Calculated properties

compound & symmetry & experiment & theory & volume [Å³ per atom] \\
\hline
Br8 Ge1 Sn2 Sr1 & P2/m, no. 10 & - & r²SCAN+rVV10 & 33.7 \\
manganese(III) arsenate (MnAsO$_4$) & Cmmm, no. 65 & MnAsO4 (P21/c): volume 11.89 Å³/atom (293 K, diffraction) & r²SCAN+U & 10.1 \\